r2SCAN run on Mg2CdHgZnSe5 (Cm) finished: atomic volume = 26.6 Å^3/atom
LDA run on Pb1 Sn1 Te3 Zn1 (Imm2), using the PbCdSnTe3 cell parameters finished: DOS within ~0.2 eV of E_F = 0.229 states/eV per atom
HSEsol run on N1 Nb1 Zr2 (P63/mmc) finished: calculated electronic band gap = 0.00 eV
SevenNet-0 (machine-learned potential) run on O6 Pb1 Ru1 Te1 (P312), ε_biax = +2% in the (0001) plane, all other strains zero finished: frequency of the lowest Γ-point optical mode (negative values denote imaginary frequencies) = 58.29 cm^-1
PBEsol run on CsNO2 (C2) finished: calculated electronic band gap = 2.42 eV
SevenNet-l3i5+D3(BJ) (machine-learned potential) run on Ge1 Sb1 Sc1 Se1 (P3m1) (remark: without LO-TO splitting) finished: highest Γ-point phonon frequency = 283 cm^-1
PET-OMAD-S (machine-learned potential) run on ordered Mg0.2Hg0.8Se0.2Te0.8 (R3m) finished: atomic volume = 33.1 Å^3/atom
r2SCAN run on ordered Mg0.5Zn0.5BeSe2 (P-42m) finished: hole effective mass m_h* harmonically averaged over directions = 0.413 mₑ
PBEsol run on As4 Be1 Cd1 Ge2 (I-4) (remark: without LO-TO splitting) finished: highest Γ-point phonon frequency = 481 cm^-1
r2SCAN run on F5 Fr2 Rh1 (P4/mmm), -1% equibiaxial strain in (001) finished: a-axis lattice constant = 6.688 Å, unit-cell edge length c = 4.074 Å, crystal density = 5.867 g/cm^3, average nearest-neighbor distance = 2.278 Å, min. Rh–1NN distance = 1.979 Å, maximum first-shell Rh–neighbour separation r_max = 2.037 Å
LDA run on PtAl4Si (R-3m) (remark: doubtful: it includes the strain energy of another functional's geometry) finished: E_f = -0.47 eV/atom
HSE06 run on Ba2 O6 Ru1 Zn1 (Fm-3m) (remark: not the ground state) finished: spin polarization around the Fermi energy = 100 %
PBEsol+SOC run on ordered CoAlSi0.75Ge0.25 (I4mm) finished: DOS within ~0.4 eV of E_F = 0.526 states/eV per atom
TASK run on Ga1 O3 Pb1 (P-31m), using the AlPbO3 cell parameters finished: calculated direct gap E_g,dir = 1.054 eV
PET-OMat-S (machine-learned potential) run on ordered Cd0.5Zn0.5Te (R3m) finished: κ_l,avg (300 K) = 3.855 W/m-K, κ_L perpendicular to c at 300 K = 4.198 W/m-K, c-axis component of the lattice thermal conductivity tensor at 300 K = 3.170 W/m-K, isotopically pure lattice thermal conductivity κ_pure at 300 K, averaged over x, y and z = 3.917 W/m-K; vs measured: Cd0.5Zn0.5Te (alloy, F-43m): thermal conductivity 2.473 W/(m K) (295 K, photopyroelectric diffusivity and effusivity)
PET-OMAD-S (machine-learned potential) run on Al1 Li2 Pd1 (F-43m) finished: G_Hill = 30.48 GPa, Hill Young's modulus E_H = 79.94 GPa, c11 = 91.57 GPa, c12 = 60.21 GPa, c44 = 47.45 GPa, ν_H = 0.311
r2SCAN run on ordered Sn0.5Si0.5HfO4 (Immm) finished: E_f = -2.96 eV/atom
revTPSS run on Mo3S4SeTe (Cm) finished: CBM effective mass = 0.63 mₑ
BLYP run on Ca1 Cu2 Sn2 (C2/m), ε_[001] = -1%, uniaxial finished: atomic volume = 23.1 Å^3/atom
GW (G0W0 from HSE06) run on Pb5S2Se3 (I4/mmm) finished: calculated electronic band gap = 0.79 eV
r2SCAN+rVV10 run on Heusler TiNi2Ga (Fm-3m) finished: atomic volume = 12.3 Å^3/atom; vs measured: volume 12.71 Å³/atom (diffraction)
r2SCAN+D3(BJ) run on CCl2F2 (dichlorodifluoromethane) (Fdd2), at 1.5 gigapascals finished: maximum first-shell F–neighbour separation r_max = 1.335 Å, volumetric strain = -11.75 %
LDA+U run on Co1 Cs2 Pd2 S4 (Fmmm) finished: net magnetic moment μ = 0.33 Bohr magnetons per atom
SevenNet-l3i5 (machine-learned potential) run on As2 Ga3 In3 Sb4 (P3m1), using the In3Al3As2Sb4 cell parameters finished: frequency of the lowest Γ-point optical mode (negative values denote imaginary frequencies) = 21.51 cm^-1
PET-MAD-S 1.6 (machine-learned potential) run on Ca4 O1 S3 (Pmn21) (remark: without LO-TO splitting) finished: highest Γ-point phonon frequency = 375 cm^-1
MACE-MPA-0 (machine-learned potential) run on In1 Li1 Pt1 Zr1 (F-43m) finished: G_Hill = 60.56 GPa, Hill Young's modulus E_H = 157.0 GPa, c11 = 181.1 GPa, c12 = 102.2 GPa, c44 = 80.71 GPa, ν_H = 0.296
optB86b-vdW run on Cl6 Mo1 (P-31m), at 2 gigapascals finished: atomic volume = 22.1 Å^3/atom
HSE06 run on C1 Hf1 Nb1 Sn1 (P-6m2) finished: calculated electronic band gap = 0.00 eV
LDA run on anatase titanium dioxide, +1.5% shear deformation between [001] and [100] finished: calculated electronic band gap = 2.03 eV; vs measured: unstrained TiO2 (anatase, I41/amd): band gap 3.2 eV
PBEsol run on Al4 Fe1 Mn3 (P4/mmm) finished: net magnetic moment μ = 0.75 Bohr magnetons per atom
GLLB-SC run on Be2Cd2SeS3 (Pm) finished: hole effective mass m_h* harmonically averaged over directions = 0.564 mₑ
PBEsol run on Cu1 Ga1 Y2 (Fm-3m) finished: c44 = 43.52 GPa, ν_H = 0.290, polycrystalline P-wave velocity = 4.514 km s⁻¹, polycrystalline shear wave velocity = 2.454 km s⁻¹, Debye temperature from elastic wave velocities = 294.2 K